| Crystal | Space group | System | Functional | Remark | Result | measured |
|---|---|---|---|---|---|---|
| Ba1 Hg2 Sn2 | #12 | - | Ziman's formula (on r2SCAN's electron-phonon coupling, with PBEsol's spin-orbit correction) | - | temperature coefficient of the phonon-limited resistivity at 300 K (r2SCAN, with any spin-orbit correction) 0.339 % per K | - |
| ZnMnF6 | R-3 | - | r2SCAN+U | - | calculated Eg 3.18 eV | - |
| Np1 Rh8 | #139 | - | r2SCAN meta-GGA | - | site magnetic moment (max.) 2.10 μB; μ_0M_s 0.00 T; magnitude of the spin polarisation of the Fermi-level density of states 0.00 %; FM stabilisation energy against the most favourable competing order -54 meV per magnetic atom | - |
| epsilon-ferric oxyhydroxide | - | - | r2SCAN+U | - | atomic volume 8.3 Å³ per atom | volume 8.19 Å³/atom (diffraction) |
| tetragonal chalcocite (cuprous sulfide) | - | (104) surface | r2SCAN meta-GGA | - | surface energy σ 0.48 J m⁻² | - |
| SrAl4O7 | C2/c | - | HSE06 hybrid DFT | - | calculated minimum direct band gap 5.55 eV | SrAl4O7 (C2/c): optical gap 5.11 eV (powder, doped with 15% Dy3+, combustion synthesis, UV absorption) |
| güggenite (Cu2MgO3) | - | - | r2SCAN+U | without scattering by spins | r2SCAN+U phonon thermal conductivity in the a direction at 300 K from Boltzmann transport theory 23.93 W/mK; r2SCAN+U phonon thermal conductivity in the b direction at 300 K from the Boltzmann transport equation 17.79 W/mK; phonon thermal conductivity in the c direction at 300 K from the BTE with r2SCAN+U force constants 14.23 W/mK; phonon thermal conductivity κph in the direction where it is highest, from the Boltzmann equation with r2SCAN+U at 300 K 23.93 W/mK; directionally averaged isotopically pure lattice thermal conductivity κ_lat at 300 K from the Boltzmann transport equation with r²SCAN+U 18.99 W/mK | - |
| Ag2 Hg1 S3 Sn1 Te1 | #8 | - | r2SCAN meta-GGA | - | calculated Eg 0.12 eV | - |
| Al1 Cu2 In1 S4 | #121 | - | r2SCAN meta-GGA | - | theoretical density 4.19 g/cc; energy relative to competing phases 4 meV atom⁻¹; E_coh per atom 4.00 eV per atom | - |
| Dy1 Pt2 Si2 | #129 | - | r2SCAN meta-GGA | - | atomic volume 17.1 Å³ per atom | - |
| zirconium monotelluride | #187 | - | HSE06 with spin-orbit coupling | - | k-space distance between the Weyl points nearest EF (HSE06) 0.00 Å⁻¹; log10 conduction-band electron density (cm⁻³, HSE06, T = 300 K) 20.1 | - |
| CaTi2O4 | Cmcm | - | the RPA on the rivals' mixture (on r2SCAN's orbitals) | - | RPA energy relative to competing phases 20 meV atom⁻¹ | - |
| As3 Si1 Zr2 | #115 | - | r2SCAN meta-GGA | - | atomic volume 18.6 Å³ per atom | - |
| N3 Sr2 V1 | #15 | - | r2SCAN meta-GGA | - | theoretical density 4.62 g/cc; energy relative to competing phases -206 meV atom⁻¹; E_coh per atom 5.13 eV per atom | - |
| stannite Cu2ZnSiTe4 | I-42m | temperature: 300 | r2SCAN meta-GGA | - | c-axis phonon thermal conductivity κph at T = 300 K (Boltzmann transport equation, r²SCAN meta-GGA) 7.33 W/mK | - |
| CaTe2O5 | P21/c | - | r2SCAN meta-GGA | - | atomic volume 17.1 Å³ per atom | volume 16.87 Å³/atom (293 K, diffraction) |